Simulation summary

According to PBE+D3(BJ), Sn2S3Se (P2/m) has a theoretical largest gap near EF of 0.856 eV and a theoretical energy gap between occupied and unoccupied states of 0.856 eV.
According to RPBE+D3, wurtzite zinc telluride has a theoretical largest gap near EF of 1.246 eV and a theoretical energy gap between occupied and unoccupied states of 1.246 eV. In experiments on ZnTe (P63mc), the band gap is 2.3 eV (nanostructure, micro-photoluminescence of single nanowires at room temperature).
According to r²SCAN+D3(BJ), a neutral O vacancy (site 1 of 2) in Hg2SO4 (P2/c) (28-atom cell) has a theoretical largest gap near EF of 2.497 eV and a theoretical energy gap between occupied and unoccupied states of 2.497 eV.
According to r2SCAN meta-GGA, a neutral H interstitial in AlTaO4 (Pbcn) (48-atom cell) has a theoretical largest gap near EF of 3.927 eV and a theoretical energy gap between occupied and unoccupied states of 0.000 eV.
At the DFT (PBE) level, a Cl-for-S substitution in a sheet of WSSe (1 in 12) shows a theoretical largest gap near EF of 1.567 eV and a theoretical energy gap between occupied and unoccupied states of 0.000 eV.
According to HSE06 hybrid DFT, a N-for-O substitution (site 4 of 4) in YScSi2O7 (No. 5) (14.3% N) (remark: doubtful) has a theoretical largest gap near EF of 3.098 eV.
At the PBE+D4 level, a neutral Te vacancy (next to 1 Cd and 3 Zn) in Cd2ZnSeTe2 (P3m1) (24-atom cell) shows a theoretical largest gap near EF of 0.867 eV and a theoretical energy gap between occupied and unoccupied states of 0.867 eV.
At the HSE06@PBE level, a Ca-for-Mg substitution in Mg8SiGe3 (No. 221) (1 in 16) shows a theoretical largest gap near EF of 0.601 eV and a theoretical energy gap between occupied and unoccupied states of 0.601 eV.
At the r2SCAN meta-GGA level, a neutral Al vacancy (3-fold site) in aluminium selenide (No. 146) (30-atom cell) (remark: doubtful: the moment doesn't fit the electron count, so bands are partly filled on this k-mesh) shows a theoretical largest gap near EF of 1.462 eV and a theoretical energy gap between occupied and unoccupied states of 0.000 eV. Experimentally, undoped Al2Se3 (wurtzite, P63mc) has a band gap of 3.1 eV (298 K).
At the HSE06@PBE level, a neutral O vacancy (next to 2 Ga) in InGa2AlO6 (No. 8) (30-atom cell) shows a theoretical largest gap near EF of 3.500 eV and a theoretical energy gap between occupied and unoccupied states of 3.500 eV.
At the vdW-DF-cx level, InGa3S4 (No. 156) shows a theoretical largest gap near EF of 1.233 eV and a theoretical energy gap between occupied and unoccupied states of 1.233 eV.
According to HSE06 hybrid DFT, a neutral O interstitial in rutile germania (under -2% of biaxial strain in the (001) plane, 24-atom cell) has a theoretical largest gap near EF of 3.369 eV and a theoretical energy gap between occupied and unoccupied states of 3.369 eV. As measured, undoped GeO2 (rutile, P42/mnm) has an optical gap of 5.35 eV (direct-allowed transition).